Calculated properties

We ran PET-OMat-S (machine-learned potential) on BiCaCu (space group P63mc) and found that its minimum optical phonon frequency ω_min at the Γ point (imaginary modes negative) is 65.66 1/cm.
When C2GeMn4Sc2Si (space group Amm2) (under +6.75% shear between [100] and [001]) is calculated with LDA, the net spin moment is 0.55 μB/atom.
When CuEuFS (space group P4/nmm) (under uniaxial strain of +2% in the [001] direction, other dimensions fixed) is calculated with HSE06, the highest spin moment of any atom is 6.710 Bohr magnetons.
We ran HSE06 on BaPdS2 (space group Cmcm) (remark: doubtful) and found that its harmonic mean of the directional hole effective masses is 1.442 mₑ.
When Ga7NP3As3 (space group R3m) is calculated with PBEsol, the formation energy from the elements is -0.26 eV/atom.
We ran MACE-MPA-0 (machine-learned potential) on Ga3Ge2O14Sr3Ta (space group P321) ((0001) plane strained biaxially by +2%) and found that its ΔE vs. the undeformed cell is 4.802 meV per atom and its average in-plane stress (σ_xx + σ_yy)/2 (tensile > 0) is 2.655 GPa.
When As4Ca4CsK2Rb (space group I4mm) is calculated with r²SCAN, the calculated smallest direct gap is 1.973 eV.
When Pb3Zn2S5 (space group I4/mmm) is calculated with LDA (remark: doubtful: the gap is so narrow that the bands may be inverted), the harmonic mean of the directional hole effective masses is 0.235 mₑ.
We ran HSE06+BSE on Al4GaN5 (space group I4/m) (-3% axial strain in the [100] direction) and found that its n at 589 nm including e–h interaction is 2.403.
When Cu2Nb (space group Immm) is calculated with RPA@r2SCAN (remark: doubtful: it includes the strain energy of another functional's geometry), the formation energy from the elements is 0.13 eV/atom.
When Au3SbSr4 (space group I4/mmm) is calculated with PBEsol, the D_calc is 7.901 g/cc, the mean distance to the closest neighbouring atom is 3.278 Å, the length of lattice vector a is 5.414 Å, the c lattice constant is 15.25 Å and the avg. NN distance at the Sr site (14 neighbors) is 3.530 Å.
We ran BEEF-vdW on Ti3STe5 (space group P3m1) (+1% biaxial strain in the (0001) plane) and found that its calculated band gap E_g is 0.00 eV.
We ran rev-vdW-DF2 on ScTe3Tl (space group Cmc21) and found that its density of states within about 0.2 eV of the Fermi energy is 0.232 states/eV per atom.
When Pb3SnS4 (space group Pmn21) is calculated with vdW-DF-cx, the calculated band gap E_g is 0.88 eV.
When Al2BaO8Ti2 (space group P-3) is calculated with r²SCAN, the bulk elastic modulus is 78 GPa.
We ran HSE06 on CaO8P2Si (space group C2/c) (under uniaxial strain of -3.6% in the [001] direction, other dimensions fixed) and found that its calculated smallest direct gap is 8.118 eV.
When BiCaLaO6Zr (space group R3) is calculated with BLYP, the formation energy from the elements is -2.91 eV/atom.
When C10H10O4S2 (space group P-1) (at 2 GPa) is calculated with r2SCAN+D3(BJ), the harmonic mean of the directional hole effective masses is 1.281 mₑ.
We ran r²SCAN on AuCd2Zn3 (space group R-3m) and found that its density of states within about 0.2 eV of the Fermi energy is 0.242 states/eV per atom.
When NZr (space group P-62m) (same cell size and shape as ZrO) is calculated with PBEsol, the density of states within about 0.2 eV of the Fermi energy is 0.584 states/eV per atom, the G_H is 90.37 GPa, the Hill-averaged Young's modulus is 240.1 GPa, the C11 is 313.4 GPa, the C12 is 209.5 GPa and the C13 is 151.9 GPa. Experiment gives unstrained NZr (Fm-3m) a Young's modulus of 392 GPa (polycrystal, sound velocity). Experiment gives unstrained NZr (cubic rocksalt, Fm-3m) a shear modulus of 157 GPa.
When La2N4NbO2Ta (space group Pm) (same cell size and shape as Y2TaNbN4O2) is calculated with r²SCAN, the harmonic mean of the directional hole effective masses is 1.229 mₑ.
When AlCo2Mn (space group Fm-3m) is calculated with PBEsol, the bulk elastic modulus is 215 GPa.
When Cu4GaPd (space group F-43m) is calculated with PBEsol, the atomic volume is 12.8 Å^3/atom.
When AuC2Rb (space group P4/mmm) is calculated with LDA, the C33 is 445.9 GPa, the C44 is 0.78 GPa and the VRH Poisson's ratio is 0.304.